Hf3ZrS7Te (P3m1), Ta(Zr) center, 1-in-4 replacement by PET-OMat-S (machine-learned potential) (remark: doubtful: it includes the strain energy of another functional's geometry) -> ΔE_sub 1.54 eV
SrTaNO2 (I4cm) by PBEsol (remark: doubtful) -> ε_s 45.2; vs expt.: SrTaNO2 (alloy, I4/mcm): static permittivity = 80 (film, capacitance)
ZrCrB (P4/nmm) by SevenNet-0 (machine-learned potential) -> formation enthalpy -0.43 eV atom⁻¹
InSbCl6 (P312), neutral V(Cl) center, 24-atom supercell, referenced to the pure elements by rVV10 -> E_form 2.64 eV
HfZr2Ag(110) surface (P4/mmm), slab thickness = 11.1 Å by vdW-DF-cx (remark: doubtful) -> DOS near E_F (about ±0.2 eV) 1.298 states/eV per atom
Ni2AgSn (Ama2) by PBEsol -> θ_D from elastic constants 284.6 K
Ta6Ga5 (P63/mmc) by HSE06 -> DOS near E_F (about ±0.4 eV) 0.314 states/eV per atom
Fe2PtNiN (P4/mmm), Co(Fe) center, 1-in-12 replacement by r2SCAN -> DOS near E_F (about ±0.4 eV) 0.587 states/eV per atom, degree of spin polarisation around E_F -66.24 %, net μ_spin per cell 38.72 μ_B, max. atomic spin moment m_s 2.912 μ_B
ZrMo2B4 (Immm) by PBEsol -> wavenumber of the lowest-lying optical phonon at the Brillouin zone centre (negative if imaginary) 188.7 1/cm
AlVO4 (Pnc2), neutral Vac(O) center (next to 1 Al and 1 V), 24-atom supercell, referenced to the pure elements by r2SCAN -> E_form 4.27 eV
RbClF(001) surface (I4/mmm), slab thickness = 9.2 Å by vdW-DF-cx -> conduction band minimum below the vacuum level 2.94 eV
AcFePb2O6 (R3), Ge(Pb) center (site 2 of 2), 1-in-6 replacement by PBEsol (remark: doubtful) -> computed width of the largest electronic gap close to E_F 0.218 eV
In3GaPAs3(11-20) surface (P3m1), slab thickness = 10.5 Å by LDA -> conduction band minimum below the vacuum level 4.42 eV
TaCo6Al5(010) surface (Cmmm), slab thickness = 12.2 Å by HSE06 -> total magnetic moment per atom 0.41 Bohr magnetons per atom
LaRu2Si2N(100) surface (I4/mmm), slab thickness = 10.2 Å by LDA (remark: doubtful: it includes the strain energy of another functional's geometry) -> surface energy σ 2.21 J m⁻²
TaW2Mo (F-43m), (110) surface, 9.0 Å film by HSE06 (remark: doubtful: it includes the strain energy of another functional's geometry) -> surface energy σ 3.43 J m⁻²
ScTiSi, (001) film, about 7 Å thick (on the ordered crystal's own axes), with Zr for the outermost Sc by LDA (remark: doubtful) -> DOS near E_F (about ±0.2 eV) 1.214 states/eV per atom
Ti2WC2 (R3m), Hf(Ti) center (3-fold site), 1-in-14 replacement by HSE06 -> ΔE_sub 0.42 eV
HfTaNbWC4 (Cm) by r2SCAN+SOC (remark: doubtful: it includes the strain energy of another functional's geometry) -> enthalpy of mixing ΔH_mix from the Cm end members HfNb2WC4 and HfTa2WC4 -1.034 meV per atom
In2GaAs3 (R3), Al substituting for Ga (site 1 of 2), 1 in 4 by LDA (remark: doubtful: it includes the strain energy of another functional's geometry) -> ΔE_sub -0.37 eV
LaPdGaN (P4/nmm), neutral V(Pd) center, supercell size: 32 atoms by PBEsol -> DOS near E_F (about ±0.4 eV) 0.363 states/eV per atom
Ti3B4(010) surface (Immm), slab thickness = 8.1 Å by r2SCAN+rVV10 -> DOS near E_F (about ±0.2 eV) 0.589 states/eV per atom
LaPt2B2C (I4/mmm), (100) surface, 9.6 Å film by r2SCAN -> surface energy σ 1.80 J m⁻²
RhZnSb (F-43m), Bi(Sb) center, 1-in-8 replacement by LDA -> DOS near E_F (about ±0.4 eV) 0.561 states/eV per atom
PtPdNi6 (P4/mmm), In(Pd) center, 1-in-4 replacement by r2SCAN+rVV10 (remark: doubtful: it includes the strain energy of another functional's geometry) -> ΔE_sub -0.18 eV
Cd5Zn3S7Se (P3m1), neutral V(Cd) center (site 3 of 5), supercell size: 48 atoms by HSE06 -> computed width of the largest electronic gap close to E_F 1.539 eV, computed occupied-unoccupied gap 0.000 eV
LiTiIrSi (F-43m), neutral Si vacancy, 64-atom cell, from the pure elements by r2SCAN+rVV10 -> E_form 5.01 eV
L12 TaCo3 (Pm-3m), Pd substituting for Ta, 1 in 8 by LDA (remark: doubtful: it includes the strain energy of another functional's geometry) -> ΔE_sub 3.19 eV
Te2SeO7, 2D form by HISS -> ionization potential (IP) 9.56 eV
YAlO2S (P4mm), neutral V(S) center, 40-atom supercell, referenced to the pure elements by LDA (remark: doubtful: it includes the strain energy of another functional's geometry) -> E_form 5.01 eV
Ag5In2Sn2(010) surface (P-1), slab thickness = 15.2 Å by PET-OMAD-S (machine-learned potential) -> surface energy σ 0.64 J m⁻²
CaAl4(100) surface (I4/mmm), slab thickness = 6.4 Å by MACE-MPA-0 (machine-learned potential) -> surface energy σ 0.85 J m⁻²